ZnMg₂O₃ (I4/mmm) / DFT-LDA / cell volume per atom 9.2 Å³/atom
gray As / PBE+D3(BJ) / cell volume per atom 21.0 Å³/atom; vs experiment: volume = 21.53 Å³/atom (diffraction)
Fe₃LaSi₂ (P6/mmm), biaxially strained by +2.4% in the (0001) plane / MACE-MPA-0 (machine-learned potential) / cell volume per atom 15.5 Å³/atom
NiPtSi (P6₃/mmc), pressure: 5 GPa / DFT (PBEsol) / cell volume per atom 12.2 Å³/atom
ZnTe (P63mc) / DFT-LDA / cell volume per atom 28.0 Å³/atom; vs experiment: ZnTe (F-43m): volume = 28.08 Å³/atom (diffraction)
Pt₃Ru₅ (Pmm2), +1% strain applied along the [100] axis / PET-OMAD-S (machine-learned potential) / cell volume per atom 14.0 Å³/atom
TiZr₂HfO₈ (I4̄2m), -1.6% strain applied along the [001] axis / DFT (PBE) / cell volume per atom 11.1 Å³/atom
InTlSSe (P4/mmm) / PW91 / cell volume per atom 26.1 Å³/atom
HgNiF₃ (Pm3̄m), opposite spins on successive (001) layers / DFT (PBEsol) / cell volume per atom 12.7 Å³/atom
Sb₂RuCoO₆ (P4mm) / DFT-LDA (remark: doubtful) / cell volume per atom 11.4 Å³/atom
Co₂Cs₂As₂O₇ (Cm) / PBE+U / cell volume per atom 20.3 Å³/atom
trigonal Te (P3₁21), biaxially strained by +0.75% in the (101̄0) plane / DFT (PBE) / cell volume per atom 35.3 Å³/atom; vs experiment: unstrained Te (P3121): volume = 34.00 Å³/atom (diffraction)
La2AlAs3 (P-6m2), at 1 GPa / DFT (PBEsol) / cell volume per atom 25.0 Å³/atom
AlGaInSb₃ (P3m1) / PBE+D2 / cell volume per atom 30.2 Å³/atom
WBi₂O₆ (Cmce), +1% strain applied along the [001] axis / DFT (PBEsol) / cell volume per atom 13.4 Å³/atom; vs experiment: unstrained WBi2O6 (Pca21): volume = 13.53 Å³/atom (296 K, diffraction)
WZrHfC (P6̄m2), -1% strain applied along the [0001] axis / RPBE / cell volume per atom 16.7 Å³/atom
Ni₂Ge (P6₃/mmc), pressure: 5 GPa / PET-OMAD-S (machine-learned potential) / cell volume per atom 11.1 Å³/atom
In₆P₃As₂Sb (P4̄m2), pressure: 2 GPa / GFN1-xTB (tight binding) / cell volume per atom 27.3 Å³/atom
Ti₂HfBaO₇ (Imma) / DFT (PBEsol) / cell volume per atom 12.1 Å³/atom
Ru₂NbAl (P4/mmm) / DFT (r2SCAN) / cell volume per atom 14.7 Å³/atom; vs experiment: Ru2NbAl (Fm-3m): volume = 14.43 Å³/atom (diffraction)
CuAgPd₂ (Fm3̄m) / DFT (PBEsol) / cell volume per atom 14.4 Å³/atom
TaTiSi₂ (Pmmm) / SCAN / cell volume per atom 15.0 Å³/atom
PbBr₂ (P4₂/mnm) / SCAN / cell volume per atom 37.8 Å³/atom; vs experiment: PbBr2 (Pnma): volume = 30.32 Å³/atom (diffraction)
CdHgTe2 (P-4m2) / PET-MAD-S 1.6 (machine-learned potential) / cell volume per atom 35.4 Å³/atom
ordered Sn₀.₂₅Si₀.₇₅C (P3m1), biaxially strained by +3% in the (0001) plane / GFN1-xTB (tight binding) / cell volume per atom 12.3 Å³/atom
SnZnO₃ (R3c) / SevenNet-l3i5 (machine-learned potential) / cell volume per atom 11.7 Å³/atom
Ag2Ni3Sn2 (C2/m) / PET-OMat-S (machine-learned potential) / cell volume per atom 17.5 Å³/atom
BiNbC2 (P63mc), at 2 GPa / PBE+D3(BJ) / cell volume per atom 17.7 Å³/atom
WP (P6₃/mmc) / DFT (PBE) / cell volume per atom 14.6 Å³/atom; vs experiment: WP (Pnma): volume = 14.39 Å³/atom (diffraction)
ordered Ge₂.₅Si₀.₅N₄ (I4̄) / PET-OMAD-S (machine-learned potential) / cell volume per atom 11.0 Å³/atom
Ta₃Hf₂C₅ (R3̄m), biaxially strained by +1% in the (0001) plane / SevenNet-l3i5 (machine-learned potential) / cell volume per atom 11.9 Å³/atom
Sc₂GeSnO₇ (Cm) / DFT (r2SCAN) / cell volume per atom 13.4 Å³/atom